crystal, symmetry, case, functional, result, experimental value
BaPbZr₂O₆, No. 123, -, HSE06@PBE, theoretical band gap 4.74 eV, -
TiSnS₃Te, No. 156, +1% (0001) biaxial strain, PBE+D3(BJ), strain normal to the (0001) plane -0.622 %, -
IrCoGeSi, No. 4, -3% (001) biaxial strain, PBE, "energy relative to the unstrained cell 16.39 meV/atom; mean in-plane stress, positive in tension -6.573 GPa", -
TaNbO5, Pmc21, -0.75% biaxial strain in the (001) plane, r²SCAN, lattice constant a 3.531 Å; lattice constant b 11.97 Å; lattice constant c 5.615 Å; density 4.949 g/cm³; mean distance to the nearest neighbour 1.854 Å; shortest distance from Ta to its first shell of neighbours 1.819 Å, -
Hg3P2, Ia-3, -, MACE-MPA-0 (machine-learned potential), bulk modulus 35 GPa, -
1T-TaSe₂, -, -, LDA, density of states within about 0.2 eV of the Fermi level 0.472 states/eV per atom; mean Fermi velocity 5.922 10⁵ m/s, -
W3Ru, P2/m, -, TPSS, density of states within about 0.2 eV of the Fermi level 0.857 states/eV per atom; mean Fermi velocity 4.479 10⁵ m/s, -
wurtzite GaAs, P63mc, -1.5% biaxial strain in the (0001) plane, GFN1-xTB (tight binding), volume 23.5 Å³ per atom, unstrained GaAs (F-43m): volume 22.59 Å³/atom (diffraction)